rhombohedral CuCrS2(11-20) in R3m, 5.3 Å thick; MACE-MPA-0 (machine-learned potential); surface energy 0.53 J/m²
MgCdTe2 in R3m, neutral Cd-on-Te antisite (next to 3 Cd and 1 Mg), under -2% of biaxial strain in the (0001) plane ({111} on the underlying cubic axes), 28-atom cell, from the pure elements; r²SCAN (remark: doubtful: it includes the strain energy of another functional's geometry); formation energy 3.57 eV
monoclinic Al3B5N8 in Cm, neutral vacant boron site (site 4 of 5), 32-site supercell; r²SCAN; mean outward shift of the defect site's first shell of neighbours 0.219 Å; largest shift of a host atom 0.247 Å
Ga2AsSb in R3m, P substituting for Sb (site 2 of 2), 1 in 8; GGA-PBEsol; density of states within about 0.4 eV of the Fermi level 0.050 states/eV per atom
NbWTe4, sheet; GGA-PBE (remark: doubtful: it includes the strain energy of another functional's geometry); formation energy -0.23 eV per atom
La5Sb3 in P63/mcm, Y substituting for La (8-fold site), 1 in 20; GGA-PBE; density of states within about 0.4 eV of the Fermi level 1.040 states/eV per atom
trigonal ZrTe2 in P-3m1, two-dimensional (2D) nanosheet, 2 layers thick; PBE+rVV10L; work function 4.92 eV
monoclinic MoSeTe in Pm, two-dimensional (2D) nanosheet, layer count 1; PET-OMAD-S+D3(BJ) (machine-learned potential); cleavage energy 0.88 J/m²
In3Al5GaN9 in Cm, close pair; HSE06@PBE; computed widest gap near the Fermi level 1.583 eV; computed gap between filled and empty levels 1.583 eV
rhombohedral Bi in R-3m; SevenNet-0 (machine-learned potential); volume 35.9 Å³ per atom [experimental value: volume 35.39 Å³/atom (diffraction)]
monoclinic MgGeO3 in C2/m; rigid-ion Morse (force field); volume 10.7 Å³ per atom [experimental value: MgGeO3 (C2/c): volume 10.88 Å³/atom (293 K, diffraction)]
Na2SO4-V(001), 9.3 Å thick; WC; electron affinity 1.78 eV
NiAl, (110)-oriented film, thickness ≈ 14 Å; GGA-PBEsol; work function 4.84 eV
rhombohedral ordered Al0.5In1.5O3 in R3, neutral hydrogen at an interstitial site, 40-atom simulation cell, with respect to the elemental phases; GGA-PBEsol (remark: doubtful: it includes the strain energy of another functional's geometry); formation energy 0.65 eV
trigonal ordered Sn0.25Ge0.75 in P3m1; optB86b-vdW; density of states within about 0.4 eV of the Fermi level 0.123 states/eV per atom
α-Ti in P63/mmc, (0001) surface, 18.3 Å film; GGA-PBE; work function 4.45 eV [experimental value: work function 4.45 eV ((0001) face)]
monoclinic ordered Sc0.5In0.5N(100) in C2/m, 14.5 Å thick; GGA-PBEsol; work function 3.95 eV
InAlSb2 in R3m, Hg substituting for In, 1 in 7; vdW-DF-C09 (remark: doubtful: it includes the strain energy of another functional's geometry); substitution energy 0.72 eV
trigonal In5GaN6 in P3m1, neutral vacant nitrogen site (site 2 of 6), 36-site supercell; GGA-PBE (remark: doubtful); net spin moment of the cell 0.118 μB; largest spin moment on one atom 0.010 μB
AlAsN2O in Cc, Cd substituting for Al, 1 in 6; PBE+D3(BJ) (remark: doubtful: it includes the strain energy of another functional's geometry); substitution energy 6.15 eV
rhombohedral Si3C(11-20) in R3m, 8.2 Å thick; GGA-PBEsol; work function 4.68 eV
trigonal SiC2(11-20) in P-3m1, 4.4 Å thick; HSE06@PBE (remark: doubtful: the step to a band edge, which was taken from another method's bands, may not hold here); computed band gap 0.95 eV
orthorhombic ordered Ga0.25Al0.75N(100) in Pmn2_1, 7.8 Å thick; GGA-PBEsol; surface energy 2.29 J/m²
β-Sn3N4(0001), 6.9 Å thick; PBEsol+D3 (remark: doubtful: it includes the strain energy of another functional's geometry); surface energy 1.69 J/m²
D022 VAl3(100), 7.5 Å thick; GGA-PBEsol; surface energy 2.08 J/m²
tetragonal LiCu2P2 in I4/mmm; GGA-PBE; density of states within about 0.4 eV of the Fermi level 0.200 states/eV per atom
SnSi2GeO8 in P-1; r²SCAN; hole mass (harmonic mean over directions) 1.363 m_e; energy of mixing from SnGe3O8 and SnSi3O8 in the C2/m structure 1.818 meV/atom
tetragonal TiSi3O8 in P-4; LDA; volume 15.5 Å³ per atom
orthorhombic ZrTiN(100) in Pmn2_1, 6.4 Å thick; r²SCAN; density of states within about 0.2 eV of the Fermi level 0.929 states/eV per atom
trigonal ordered Cd0.25Zn0.75S in P3m1; GGA-PBE; lattice constant a 3.924 Å; lattice constant c 12.95 Å
trigonal ordered Ga0.5Al0.5N in P3m1, oxygen-for-nitrogen substitution (next to 4 Al), 25% O doping; SCAN (remark: doubtful: the moment doesn't fit the electron count, so bands are partly filled on this k-mesh); net spin moment of the cell 0.782 μB; largest spin moment on one atom 0.116 μB
hcp Ru(11-20), 9.5 Å thick; GGA-PBE; mean distance to the nearest neighbour 2.615 Å; distance between the film's outermost nuclei 7.972 Å; shortest distance between two atoms 2.608 Å